DFT results

Formula & Space group & System & Method & Remark & Highest-frequency Γ mode without LO–TO splitting [1/cm] & lab value \\
\hline
hexagonal-diamond germanium & - & pressurized to 3 GPa & PBEsol & without LO-TO splitting & 303 & Ge (4-layer polytype, P63/mmc) at ambient pressure: highest zone-centre phonon = 299 cm⁻¹ (powder, Raman) \\
GeNiSi & #216 & - & PET-OMat-S (machine-learned potential) & without LO-TO splitting & 253 & - \\
cubic strontium titanate & #221 & - & PBE & without LO-TO splitting & 509 & highest zone-centre phonon = 546 cm⁻¹ (cubic perovskite, earlier experimental reports) \\
niobium phosphide (NbP) & #109 & ε_biax = -0.5% in the (001) plane & r²SCAN & without LO-TO splitting & 390 & unstrained NbP (non-centrosymmetric body-centred tetragonal (NbAs type), I41md): highest zone-centre phonon = 389.2 cm⁻¹ (single crystal, 300 K, polarized micro-Raman) \\